Calculated properties

* Gd₂O₇Si₂(110) [Fd-3m]: r2SCAN meta-GGA ionization energy 5.27 eV
* half-Heusler AgAsMg: DFT (PBEsol) average volume per atom 20.2 Å³ per atom [observed: volume = 20.25 Å³/atom (diffraction)]
* InNTi₃ [Pm-3m]: DFT (PBEsol) average volume per atom 14.3 Å³ per atom
* CaMgPd₂Sr [Pnma]: phonons alone in r2SCAN, at 300 K electron λ_mfp (300 K, r2SCAN) 9.2 nm
* Al₃Fe₅ [Im-3m]: r2SCAN meta-GGA magnetic moment 1.50 μB/atom
* Zn2SiS2 [Pmn21], (100) surface: r2SCAN meta-GGA surface energy γ 0.78 J/m²
* Be2GeSiN4 [I-4]: HSE06 hybrid DFT ΔH_f -0.99 eV per atom
* LiRuO3 [R3c]: r2SCAN meta-GGA density 5.39 g/cm³, ΔE vs. competing phases 12 meV per atom, crystal binding energy relative to isolated atoms 4.75 eV per atom
* LaNaPb₄Se₆ [I4₁/amd], temperature: 300: Boltzmann equation in r2SCAN average κ_L at 300 K (BTE, r2SCAN) 1.16 W/(m·K), lowest directional κ_L at 300 K (r2SCAN, phonon BTE) 0.89 W/(m·K), ratio of κ_L in the most conductive direction to that in the least conductive at 300 K (Boltzmann transport, r²SCAN) 1.46, average relative linewidth ⟨Γ/ω⟩ at 300 K from the r2SCAN phonon Boltzmann equation 7.54 %
* Fe₁₆MnSi₈Ti₅V₂ [I4/mmm]: r2SCAN meta-GGA maximum local magnetic moment 3.46 Bohr magnetons, saturation magnetic polarisation J_s 0.16 T, abs(P(E_F)) 95 %, ferromagnetic stabilization energy relative to the lowest competing magnetic order 17 meV per magnetic atom
* Ag₃Pt [Pm-3m]: r2SCAN meta-GGA average volume per atom 16.6 Å³ per atom
* Al2Si2O7 [Pmn21]: HSE06 hybrid DFT computed minimum direct band gap 6.80 eV, density 2.21 g/cm³, ΔE vs. competing phases 72 meV per atom [observed: Al2Si2O7 (metakaolinite): density = 2.6 g/cm³ (298 K)]
* AlC₄NSi₄ [R3m], temperature: 300: Boltzmann equation in r2SCAN avg. lattice thermal conductivity (LTC) at 300 K with the r2SCAN meta-GGA 266.6 W/(m·K), lowest directional κ_L at 300 K (r2SCAN, phonon BTE) 189.93 W/(m·K), ratio of κ_L in the most conductive direction to that in the least conductive at 300 K (Boltzmann transport, r²SCAN) 1.61, average relative linewidth ⟨Γ/ω⟩ at 300 K from the r2SCAN phonon Boltzmann equation 0.15 %, wave-like tunneling fraction of the lattice thermal conductivity at 300 K from the Boltzmann transport equation with r2SCAN 0.20 %
* Nb4C3Br2 [P-3m1]: vdW-DF3-opt2 ΔH_f -0.71 eV per atom
* S₁₀Se₅Si₄Sn₈Te [P1]: r2SCAN meta-GGA ΔH_f -0.54 eV per atom
* As₂Se₃ [C2/m]: phonons at Γ and the response to a field (r2SCAN+rVV10) total (electronic + ionic) dielectric constant passed to AMSET 62.1, effective POP energy 20 meV